First-principles data

compound; symmetry; system; method; volume [Å³ per atom]; expt.
trigonal barium disilicide; -; +0.75% equibiaxial strain in (10-10); SOGGA; 24.2; unstrained BaSi2 (P-3m1): volume 25.20 Å³/atom (diffraction)
vanadium molybdenum carbide V₄MoC₄; I4/m; -; PET-OMAD-S (machine-learned potential); 9.8; -